DFT results

Within OFR2, NiPt2Zn (#139) (spins alternating (110) planes) is found to have a DOS within ~0.4 eV of EF of 0.792 states/eV per atom and a maximum site-projected spin moment of 0.813 μ_B.

NaCaP (F-43m) was studied in HSE06, where its a-axis lattice constant equals 6.766 Å, its mass density equals 2.017 g/cc and its average distance from each atom to its closest neighbor equals 2.930 Å.

Within r²SCAN, In2N5Sc2Y (#12) is found to have a ΔEf of -1.24 eV per atom.

CaGa3Li (#119) was studied in HSE06, where its V/N equals 19.7 Å³ per atom.

Within PBEsol, AuRhV (#107) (on the lattice of NbRhAu) is found to have a net spin moment of 0.10 μB per atom.

C3Pb5Si4 (#6) (at 2 GPa) was studied in PBEsol, where its DOS within ~0.4 eV of EF equals 0.264 states/eV per atom.

Within PBEsol, BiHgSb (#12) is found to have a DOS within ~0.2 eV of EF of 0.343 states/eV per atom.

F6InPd (#2) (+2.4% uniaxial strain along [100]) was studied in BEEF-vdW (remark: doubtful: the average over energy may be far from the value at the Fermi level itself, and can even change the other way), where its DOS within ~0.2 eV of EF equals 0.591 states/eV per atom.

GaSe (F-43m) was studied in PET-OMat-S (machine-learned potential), where its energy per atom referenced to the I4/mmm structure equals 138.2 meV per atom.

A sheet of Sn2SeTe was studied in LDA, where its ionization potential (IP) equals 4.23 eV.

WSe2 (tungsten diselenide) (#11) was studied in LDA (remark: doubtful), where its DOS within ~0.2 eV of EF equals 0.185 states/eV per atom.

AlCu2InS2Se2 (#1) (at 4.5 GPa) was studied in HSE06, where its distance from Al to its farthest first-shell neighbor equals 2.367 Å and its ΔV/V equals -5.345 %.

Within GW (G0W0 from r2SCAN), Mg3PbS6Zn2 (#1) is found to have a theoretical energy band gap of 2.97 eV.

MgAl2SnO6 (P-3m1) (at 3 GPa) was studied in SCAN+rVV10, where its V/N equals 10.6 Å³ per atom.

Within PET-OMat-S (machine-learned potential), Ca3HgO (#221) is found to have a V/N of 23.0 Å³ per atom.

Within PBE0, C4H6N2O4 (#2) (at 1 GPa) is found to have a theoretical smallest direct gap of 5.545 eV.

Within SCAN0, Ga3InP2Sb2 (#119) (remark: doubtful: it includes the strain energy of another functional's geometry) is found to have an energy relative to the ordered Cmm2 structure of 16.98 meV per atom.

Within PBEsol, Cu4MnZn5 (#123) is found to have a V/N of 12.4 Å³ per atom.

Within RS-DDH+SOC, RbKTiCl6 (I-4) (on the lattice of RbKZrCl6) is found to have a theoretical smallest direct gap of 5.028 eV.

Within PBEsol, AlRh7 (#225) (-2.25% biaxial strain in the (001) plane, other dimensions held) is found to have a DOS within ~0.2 eV of EF of 0.892 states/eV per atom, an energy difference ΔE with respect to the unstrained lattice of 29.05 meV per atom and an average in-plane stress (tensile positive) of -15.92 GPa.

ordered Sn0.6Si0.4 (#166) was studied in r²SCAN, where its V/N equals 28.7 Å³ per atom.

Within PBEsol, GeHf2Si2 (#127) is found to have a ΔEf of -0.46 eV per atom.

Within rMS-RPBEl, Fe2S2SeTe (#6) (at 8 GPa) is found to have a V/N of 15.4 Å³ per atom.

Within TASK, CCsFO3Sr (#187) is found to have a theoretical energy band gap of 6.96 eV.

Au2Cu2SnBi (Fmm2) was studied in PBEsol, where its V/N equals 18.7 Å³ per atom.

Experiment gives unstrained LiCrS2 (P-3m1) an ordered moment of 2.26 μB (for Cr, by neutron scattering). LiCrS2 (P-3m1) (on the lattice of LiCrSe2) was studied in LDA, where its maximum site-projected spin moment equals 3.084 μ_B.

Within rev-vdW-DF2+SOC, Mn4CoPtNi4 (P4/m) (+3% biaxial strain in the (001) plane) (remark: not the ground state) is found to have a net spin moment of 1.66 μB per atom.

GaAl3BP5 (R3m) (+1% biaxial strain in the (10-10) plane, other dimensions held) was studied in evGW0@r2SCAN, where its theoretical energy band gap equals 2.00 eV.

Within PBEsol, BrCl2Li2Rb (#71) (+1.6% uniaxial strain along [010]) is found to have a V/N of 23.9 Å³ per atom.

N3TiVZr (#156) (+1.6% biaxial strain in the (0001) plane) was studied in PET-OMat-S (machine-learned potential), where its V/N equals 10.4 Å³ per atom.

Pd4Ge (P-1) was studied in PET-OMat-S (machine-learned potential), where its V/N equals 15.3 Å³ per atom.

Ni6AgCu (C2/m) was studied in EAM (force field), where its arithmetic mean of the Voigt and Reuss shear moduli equals 50.41 GPa, its VRH Young's modulus equals 133.8 GPa, its VRH Poisson's ratio equals 0.327, its vL (polycrystal) equals 4.645 km/s, its vt (polycrystal) equals 2.357 km/s and its Debye temperature from elastic constants equals 343.7 K.